HSE06 run on Na3Ba3Sb2Bi (P-62m) finished: calculated smallest direct gap = 1.256 eV, hole mass (harmonic mean over directions) = 0.268 m_e
mTASK run on layered lithium niobite, +1.5% uniaxial strain along [1-100] finished: calculated smallest direct gap = 1.931 eV
HSE06 run on Ru₂As₂TeSe (P1̄), at 4 GPa finished: calculated smallest direct gap = 1.689 eV
evGW@r²SCAN run on YIn3B4O12 (R32), at 16 GPa finished: calculated smallest direct gap = 7.350 eV
HSE06 run on rubidium silver rhodium chloride (Rb₂AgRhCl₆) (Fm3̄m) finished: calculated smallest direct gap = 2.345 eV, hole mass (harmonic mean over directions) = 2.750 m_e
PBEsol run on BaSrInVO₆ (F4̄3m) finished: calculated smallest direct gap = 1.787 eV
M05-2X run on InSbSSe₂ (P3m1), +1% uniaxial strain along [11-20] finished: calculated smallest direct gap = 2.860 eV, median energy of the optical transitions = 5.880 eV
r²SCAN+D3(BJ) run on CO (Pnma), at 1 GPa finished: calculated smallest direct gap = 5.595 eV
evGW0@r²SCAN run on Sn2HfF8 (C2/m), +0.75% biaxial strain in the (001) plane finished: calculated smallest direct gap = 6.886 eV
HSE06@PBE run on indium gallium phosphide (InGa₅P₆) (Pmm2), +2.25% shear strain between [100] and [010] finished: calculated smallest direct gap = 2.179 eV
vdW-DF run on cesium niobium oxide (Cs₃NbO₄) (Imm2), +1.5% biaxial strain in the (001) plane, other dimensions held finished: calculated smallest direct gap = 3.297 eV
HSE06 run on silver palladium oxide (Ag₂PdO₂) (Immm), +2% biaxial strain in the (010) plane, other dimensions held finished: calculated smallest direct gap = 2.237 eV
DD-RSH-CAM run on KClF₆ (R3̄m) finished: calculated smallest direct gap = 7.314 eV
vdW-DF-cx run on HfSnS2Se2 (P-3m1) finished: calculated smallest direct gap = 1.141 eV
HSE06 run on lead zinc sulfide (Pb₂Zn₃S₅) (R3m), at 3 GPa finished: calculated smallest direct gap = 1.631 eV
M11 run on B1 magnesium telluride, -0.5% uniaxial strain along [001] finished: calculated smallest direct gap = 7.818 eV, median energy of the optical transitions = 10.38 eV; vs observed: unstrained MgTe (F-43m): band gap = 3.5 eV (quoted in the Experimental column of Table 1)